Simulation summary

We ran r²SCAN on NbMnAs (space group Pnma, #62) and found that its mean Bader charge on niobium atoms is 0.98 e, its mean Bader charge on manganese atoms is 0.36 e and its mean Bader charge on arsenic atoms is -1.35 e.
When NaTlPb2Cl8 (space group P2/m) is calculated with r2SCAN+rVV10 shifted to the HSE06 gap, the refractive index at 589 nm for light polarized at 42° to a is 2.09, the n$_b$(589 nm) is 2.10 and the refractive index (589 nm, 43° from c) is 2.17.
When Ni$_2$CoSe$_6$ (space group C2/m, #12) is calculated with r2SCAN+rVV10, the CIELAB lightness is 77, the a* (CIELAB colour) is 1, the yellowness (b*) is -2 and the CIE 1976 a,b chroma is 2.
When Mg$_{30}$CoCrO$_{32}$ (space group P4/mmm, #123) is calculated with r2SCAN+U, the net spin moment is 0.1 μB per atom.
We ran r²SCAN on skutterudite Ge$_3$Ir$_2$Se$_3$ and found that its computed smallest direct gap including spin–orbit coupling (SOC) is 0.99 eV.
When HfZr$_6$Ti (space group Amm2, #38) is calculated with r²SCAN, the electric field gradient (EFG) V$_{zz}$ at hafnium nuclei is 10.1 ×10²¹ V/m², the (V$_{xx}$ − V$_{yy}$)/V$_{zz}$ at the Hf site is 0.11, the magnitude of C$_Q$(Hf) is 824 MHz, the highest-frequency Hf NQR line is 176 MHz, the electric field gradient (EFG) V$_{zz}$ at titanium nuclei is 1.53 ×10²¹ V/m² and the (V$_{xx}$ − V$_{yy}$)/V$_{zz}$ at the Ti site is 0.07.
When C$_{16}$H$_{17}$NO$_4$S$_2$ (space group P$\bar{1}$, #2) is calculated with r2SCAN+rVV10, the N 2p PDOS per atom integrated over occupied states is 3.2, the occupied N 2p band center relative to the valence band maximum is -5.64 eV, the S 3p PDOS per atom integrated over occupied states is 4.1 and the occupied S 3p band center relative to the valence band maximum is -2.22 eV.
We ran r2SCAN+rVV10 on PtSO$_4$ (space group I222, #23) and found that its hole effective mass along the a axis is 2.0 m₀ and its m$_h$* (∥ c) is 10 m₀.
We ran r2SCAN shifted to the HSE06 gap on Sr$_3$BiO$_3$Cl$_3$ (space group Pnma, #62) and found that its refractive index n$_a$ at 589 nm is 1.87, its n$_b$(589 nm) is 1.86 and its refractive index n$_c$ at 589 nm is 1.84.
We ran r2SCAN+rVV10 on SrCaCdAs$_2$ (space group Cmc2$_1$, #36) and found that its minimum Cd–As interatomic distance is 2.67 Å, its minimum Ca–As interatomic distance is 2.93 Å and its minimum Sr–As interatomic distance is 3.11 Å.
We ran GW (G0W0 from r2SCAN) on beta-TaON and found that its computed E$_g$^dir is 3.24 eV, its quasiparticle weight at the valence band maximum is 0.77, its QP renormalization factor Z$_{CBM}$ is 0.80, its computed band gap including spin-orbit coupling is 3.04 eV and its computed smallest direct gap including spin–orbit coupling (SOC) is 3.21 eV. When it is measured, the smallest direct gap is 2.67 eV (powder, optical) and the band gap is 2.4 eV (powder, metal-loaded photocatalyst).
We ran r²SCAN on Ti$_3$Ge$_2$ (space group P4/mbm, #127) and found that its average QTAIM atomic volume of Ti is 12.2 Å3 and its average QTAIM atomic volume of Ge is 21.6 Å3.